compound, symmetry, system, measured, functional, remark, calculated bandgap energy [eV]
RbSc(SeO3)2, "P6_3mc, No. 186", at the r²SCAN equilibrium geometry, "optical gap 4.9 eV (298 K, UV-vis diffuse reflectance)", G0W0 from r2SCAN, -, 7.34
Na2Zn3(SeO3)4, "C2/c, No. 15", at the r²SCAN equilibrium geometry, -, G0W0 from r2SCAN, -, 6.33
YCd4O(BO3)3, "Cm, No. 8", at the r²SCAN equilibrium geometry, -, HISS, -, 4.69
CoBr2, P-3m1, -, "CoBr2 (P-3m1): band gap 3.0 eV (film, 1 layer, scanning tunnelling spectroscopy)", B3LYP, it relaxed far from the starting structure, 3.55